1. cubic WAu7 intermetallic (Fm-3m, no. 225): PET-OMat-S (machine-learned potential) V/N 18 Å^3/atom
2. triclinic GaAlP2Te4Se4 (P1, no. 1), +0.5% uniaxial strain along [100]: DFT-r2SCAN V/N 31 Å^3/atom
3. orthorhombic In6P4SbAs (C222, no. 21): DFT-r2SCAN isotropic aggregate V_S 2.462 km s⁻¹, θ_D^el 270.4 K
4. layered perovskite Sr2RuO4 (I4/mmm), at 10 GPa: DFT-r2SCAN average DOS within approximately ±0.2 eV of the Fermi level 0.443 states/eV per atom
5. tetragonal SbB4N5 (I-4, no. 82): GFN1-xTB (tight binding) m_e* 1.65 m₀
6. orthorhombic ScZr4In intermetallic (Cmmm, no. 65): PET-MAD-S 1.6 (machine-learned potential) frequency of the lowest Γ-point optical mode (negative values denote imaginary frequencies) 98.73 cm-1
7. trigonal MoTiS2Se2 (P3m1, no. 156): r2SCAN+rVV10 average DOS within approximately ±0.2 eV of the Fermi level 0.251 states/eV per atom
8. tetragonal ruthenium germanide RuGe2 (P4/mmm, no. 123): MACE-MPA-0 (machine-learned potential) isotropic shear modulus μ (Hill approximation) 48.62 GPa, E_Hill 131.3 GPa, C11 231.3 GPa, C12 89.70 GPa, C13 95.37 GPa, C33 309.7 GPa
9. tetragonal Hg2Pb6TeSSe6 (I4mm, no. 107): DFT-PBEsol V/N 27 Å^3/atom
10. zinc blende mercury(II) selenide (F-43m, no. 216), +4.5% shear strain between [001] and [110]: mBEEF E_strain 4.525 meV/atom, shear stress σ_s 1.084 GPa
11. tetragonal copper nickel oxide CuNiO2 (I4122, no. 98), +2% biaxial strain in the (100) plane: MS-B86bl average DOS within approximately ±0.2 eV of the Fermi level 0.620 states/eV per atom
12. trigonal Pt4S6SeTe (P3m1, no. 156): DFT (LDA) average DOS within approximately ±0.4 eV of the Fermi level 0.223 states/eV per atom
13. tetragonal ZrSeS (P-4m2, no. 115): MS-B86bl theoretical lowest direct band-gap energy E_dir 0.311 eV
14. monoclinic Co2Ag2Ir3 intermetallic (Cm, no. 8), +1.6% biaxial strain in the (001) plane, other dimensions held: DFT-r2SCAN (remark: doubtful) E_strain 8.783 meV/atom, average in-plane normal stress (+ tensile, − compressive) 5.892 GPa
15. NbSn (I4/mmm), +0.8% uniaxial strain along [001]: SevenNet-0 (machine-learned potential) E_strain 0.483 meV/atom, axial stress under uniaxial loading (tensile positive) 0.807 GPa
16. InGa5P2As4 (Pm), +2.4% biaxial strain in the (001) plane: MS-PBEl theoretical energy gap 0.5 eV
17. monoclinic Sn3Li2SiTe6 (C2/m, no. 12): PET-OMAD-S (machine-learned potential) bulk modulus B_0 40 GPa
18. tetragonal Ti8W intermetallic (I4/mmm, no. 139): HSEsol theoretical energy gap 0.0 eV
19. TaVPt4Ni2 (C222): DFT-r2SCAN V/N 14 Å^3/atom
20. orthorhombic WRuCoAl intermetallic (Pmmm, no. 47): DFT-HSE06 bulk modulus B_0 240 GPa
21. trirutile magnesium ditantalate, -3% uniaxial strain along [110]: r2SCAN+SOC V/N 11 Å^3/atom [measured: unstrained MgTa2O6 (P42/mnm): volume = 11.38 Å³/atom (diffraction)]
22. cubic V7Cu intermetallic (Im-3m, no. 229): DFT-r2SCAN ν (Hill average) 0.397, polycrystalline longitudinal sound velocity 6.069 km s⁻¹, isotropic aggregate V_S 2.507 km s⁻¹, θ_D^el 359.5 K
23. tetragonal hafnium manganese phosphide HfMn2P2 (I4/mmm, no. 139): optB88-vdW (remark: doubtful: it includes the strain energy of another functional's geometry) formation energy -0.7 eV per atom
24. tetragonal NaK2GeOF5 (I4mm, no. 107): DFT-HSE06 theoretical energy gap 5.3 eV